DFT results

Mg2TeH2 (I4/mmm)
functional: PET-MAD-S 1.6 (machine-learned potential)
remark: without LO-TO splitting
top optical phonon: 1049 cm⁻¹

Ca2Ni3As (R-3m)
functional: HSE
remark: without LO-TO splitting
top optical phonon: 239 cm⁻¹

scheelite-type strontium tungstate, +1.5% strain along [110], no Poisson relaxation
functional: GGA-PBEsol
remark: without LO-TO splitting
top optical phonon: 911 cm⁻¹
lab value: unstrained SrWO4 (I41/a): highest zone-centre phonon = 921 cm⁻¹ (room-temperature Raman scattering)

Si4GeC3 (P-43m), (001)-plane biaxial strain: +1.6%, cell clamped out of plane
functional: optB88-vdW
remark: doubtful: the result may have an error that comes from the set-up or the analysis; without LO-TO splitting
top optical phonon: 645 cm⁻¹

L21 TiCu2Al, under biaxial strain of +2% in the (110) plane
functional: EAM (force field)
remark: without LO-TO splitting
top optical phonon: 243 cm⁻¹

SrCa3Te2S2 (Cmmm)
functional: GGA-PBEsol
remark: without LO-TO splitting
top optical phonon: 263 cm⁻¹

InGa2AlSb4 (P-42m)
functional: optB88-vdW
remark: without LO-TO splitting
top optical phonon: 288 cm⁻¹

Co2NiAl3 (C2/m), -1.5% biaxial strain in the (001) plane
functional: GGA-PBEsol
remark: without LO-TO splitting
top optical phonon: 426 cm⁻¹

Ga4Te3Se3 (P1), P = 8 GPa
functional: r²SCAN
remark: without LO-TO splitting
top optical phonon: 299 cm⁻¹

moissanite-6H (silicon carbide)
functional: r²SCAN
remark: without LO-TO splitting
top optical phonon: 955 cm⁻¹
lab value: SiC (3C (zinc blende), F-43m): highest zone-centre phonon = 797.5 cm⁻¹ (292 K, FTIR reflectance)

YCu4Ag (F-43m)
functional: HISS
remark: without LO-TO splitting
top optical phonon: 259 cm⁻¹

In2NAs (R3m)
functional: PET-OMat-S (machine-learned potential)
remark: without LO-TO splitting
top optical phonon: 450 cm⁻¹